DFT results

Calculations on AgIn5 (#140) with HSE12 yield a volume of 25 A^3/atom.
Calculations on Y4GeBiSe2 (#74) (-2% isotropic strain within the (001) plane) with PET-MAD-S 1.6 (machine-learned potential) yield a volume of 26 A^3/atom.
With GGA-PBEsol, we obtain for Sc5HfAu4 (#123) a volume of 20 A^3/atom.
Calculations on Ba3ScAl2O9 (#164) with GGA-PBEsol yield a volume of 13 A^3/atom.
Calculations on Co3PdNi2 (P3m1) with MACE-MPA-0 (machine-learned potential) yield a volume of 12 A^3/atom.
With r2SCAN meta-GGA, we obtain for Ga4AlN2As3 (#160) (uniaxial strain ε = +2% along [1-100]) a volume of 18 A^3/atom.
Calculations on urea phase I (CH4N2O) (at 2 GPa) with MACE-MPA-0+D3(BJ) (machine-learned potential) yield a volume of 9 A^3/atom. Experimentally, CH4N2O (P-421m) at ambient pressure has a volume of 9.11 Å³/atom (293 K, diffraction).
With GGA-PBEsol, we obtain for Mn7Cr (I4/mmm) a volume of 11 A^3/atom.
Calculations on CsCl-type BaS (at 6 GPa) with HSE06 hybrid DFT yield a volume of 25 A^3/atom. Experiment gives BaS (Fm-3m) at ambient pressure a volume of 32.58 Å³/atom (diffraction).
Calculations on GdMnRuGe2 (#119) with GGA-PBEsol yield a volume of 17 A^3/atom.
With GGA-PBEsol, we obtain for Zn2InSn2 (#139) a volume of 23 A^3/atom.
With GGA-PBEsol, we obtain for MoCu2B4 (#71) a volume of 9 A^3/atom.
Calculations on MgAlInGeO6 (#146) with MACE-MPA-0 (machine-learned potential) yield a volume of 10 A^3/atom.
With r2SCAN meta-GGA, we obtain for CoNi5 (#123) a volume of 11 A^3/atom.
With HSE12, we obtain for Pd2AuAgSn4 (#164) (uniaxial strain ε = +1.5% along [0001]) a volume of 21 A^3/atom.
With HSE06 hybrid DFT, we obtain for BaAg2AlTe4 (#121) a volume of 32 A^3/atom.
Calculations on pyrite-type SiN2 (-1.2% isotropic strain within the (001) plane) with SCAN+rVV10 yield a volume of 7 A^3/atom.
With GGA-PBEsol, we obtain for Co3N (#182) (-1.5% isotropic strain within the (11-20) plane) a volume of 9 A^3/atom.
With GGA-PBEsol, we obtain for MoSn3S6Se2 (#12) (at 2 GPa) a volume of 22 A^3/atom.
With PET-OMat-S+D3(BJ) (machine-learned potential), we obtain for C4H9N (#14) a volume of 8 A^3/atom. Experimentally, it has a volume of 8.05 Å³/atom (135 K, diffraction).
Calculations on RuPd3Pt2Si3 (#38) with BEEF-vdW yield a volume of 15 A^3/atom.
Calculations on Ir7Hg (Fm-3m) with PET-OMAD-S (machine-learned potential) yield a volume of 15 A^3/atom.
Calculations on ordered YAs0.5P0.5 (#123) with GGA-PBEsol yield a volume of 23 A^3/atom.
Calculations on Na2ScSbSe2S2 (#10) with r2SCAN meta-GGA yield a volume of 23 A^3/atom.
With MACE-MPA-0 (machine-learned potential), we obtain for La4Sc3InO12 (#2) a volume of 14 A^3/atom.
With PET-OMAD-S (machine-learned potential), we obtain for La2AsBi (#74) a volume of 32 A^3/atom.
With Stillinger-Weber (force field), we obtain for beta-HgS (#216) (uniaxial strain ε = -3.6% along [111]) a volume of 25 A^3/atom. As measured, unstrained HgS (F-43m) has a volume of 25.05 Å³/atom (diffraction).
With r2SCAN meta-GGA, we obtain for Sn2SiSe3S (#8) (Cm site ordering, fraction of unlike pairs = 56%) a volume of 30 A^3/atom.
Calculations on ZrAu2 (Cmmm) with GGA-PBEsol yield a volume of 18 A^3/atom.
Calculations on AgGaTe2 (F-43m) with PET-OMAD-S (machine-learned potential) yield a volume of 31 A^3/atom. In experiments on AgGaTe2 (I-42d), the volume is 29.51 Å³/atom (diffraction).
Calculations on Co3Ni2 (P4/mmm) (+1.5% biaxial strain in the (110) plane) with MEAM (force field) yield a volume of 11 A^3/atom.
With r²SCAN+D3(BJ)-ATM, we obtain for C (#139) a volume of 7 A^3/atom. In experiments on C (Fd-3m), the volume is 5.67 Å³/atom (303 K, diffraction).